DFT results

crystal  symmetry  system  functional  remark  highest zone-center phonon [cm⁻¹]  measured
Y2PtAg  P4/mmm, #123  -  GGA-PBEsol  without LO-TO splitting  186  -
Ta5Mo3  P4/mmm, #123  -  EAM (force field)  without LO-TO splitting  206  -
Ti4In3  P6/mmm, #191  -  WC  without LO-TO splitting  283  -
Mn2Fe2PdNi  P2/m, #10  -  HSE  without LO-TO splitting  267  -
SrAg2S2  I41/amd, #141  uniaxial [110] strain of -2%  HSE  without LO-TO splitting  339  -
beta-CuCNS  R3m  -  GGA-PBEsol  without LO-TO splitting  2191  highest zone-centre phonon = 2173 cm⁻¹ (3-layer polytype, powder, Raman)
MnCoGa  I4mm, #107  -  PET-OMat-S (machine-learned potential)  without LO-TO splitting  257  -
BaSr3Al8  P3m1  -  GGA-PBEsol  without LO-TO splitting  259  -
niobium monoselenide  P63/mmc, #194  -  HISS  without LO-TO splitting  247  -
ZrTiTe4  P2/m, #10  uniaxial [001] strain of -2%  rVV10  without LO-TO splitting  231  -
Zr2Ti2PbGa  I4mm, #107  -  MACE-MPA-0 (machine-learned potential)  without LO-TO splitting  221  -
CaMg2Au2  I4/mmm, #139  -  MACE-MPA-0 (machine-learned potential)  without LO-TO splitting  273  -
Nb2Ni  P63/mmc, #194  -  HSE  without LO-TO splitting  223  -
orthorhombic magnesium silicon nitride  -  (100) biaxial strain, ε = +0.75%  GGA-PBEsol  without LO-TO splitting  935  unstrained MgSiN2 (wurtzite-derived orthorhombic, Pna21): highest zone-centre phonon = 1026 cm⁻¹ (powder, Raman)
Ga2Al2P3Sb  C2, #5  -  GGA-PBEsol  without LO-TO splitting  430  -
Cd3Al3Bi3SeS2  Cm, #8  -  GGA-PBEsol  without LO-TO splitting  388  -
SrLaNi2Sb2  P-3m1, #164  -  SevenNet-l3i5 (machine-learned potential)  without LO-TO splitting  172  -
Sn2GeS5Se  P3m1, #156  lattice fixed to that of Sn2PtS5Se  rVV10  without LO-TO splitting  328  -
KInC2O6  R-3, #148  (0001) biaxial strain, ε = -0.8%  GGA-PBEsol  without LO-TO splitting  1401  -
RbKLiTiOF5  Imm2, #44  -  SevenNet-l3i5 (machine-learned potential)  without LO-TO splitting  865  -
Hg2Ga2Se3Te  R3m, #160  lattice fixed to that of In2Ga2Se3Te  r2SCAN+D3(BJ)  without LO-TO splitting  286  -
IrRuCu2Al4  Cmm2, #35  -  GGA-PBEsol  without LO-TO splitting  498  -
Hf2PdAg  P4/mmm, #123  -  MACE-MPA-0 (machine-learned potential)  without LO-TO splitting  116  -
MgCaO2  R3m, #160  at 4 GPa  r²SCAN  without LO-TO splitting  585  -
HfNbMo2  P4/mmm, #123  -  PET-OMAD-S (machine-learned potential)  without LO-TO splitting  228  -
Y6MoO12  R-3, #148  [11-20], [1-100] shear strain component = +1.5%  GGA-PBEsol  without LO-TO splitting  748  -
CaZnSi2N4  I-4, #82  -  GGA-PBEsol  without LO-TO splitting  886  -
Pb2Zn2S3Te  Pm  on the lattice of Pb2Cd2S3Te  MACE-MPA-0 (machine-learned potential)  without LO-TO splitting  246  -
tetradymite-type Bi2Se2Te  -  [1-100], [11-20] shear strain component = +3.6%  r2SCAN+D3(BJ)  without LO-TO splitting  172  unstrained Bi2Se2Te (rhombohedral tetradymite-type, R-3m): highest zone-centre phonon = 159 cm⁻¹ (300 K, polarised micro-Raman)
MgWPd6  P4/mmm, #123  -  EAM (force field)  without LO-TO splitting  316  -
Cu2TiBr6  R-3, #148  -  r2SCAN+rVV10  without LO-TO splitting  256  -
antifluorite potassium telluride  -  uniaxial [001] strain of +4.5%  r²SCAN  without LO-TO splitting  112  -